DFT results

Be1 K2 Na2 P2 (R3̄m, #166) by r2SCAN+rVV10 → V/N 27.6 Å³ per atom
Be2 Cd1 Te4 Zn1 (I4̄, #82) by vdW-DF3-opt2 → V/N 26.6 Å³ per atom
Au1 F6 Hg2 Nb1 (Cm, #8), non-spin-polarized by vdW-DF3-opt2 → V/N 18.6 Å³ per atom
Ga2 Se3 (R3m, #160) by r2SCAN+rVV10 → V/N 23.4 Å³ per atom [lab value: Ga2 Se3 (Cc): volume = 24.56 Å³/atom (diffraction)]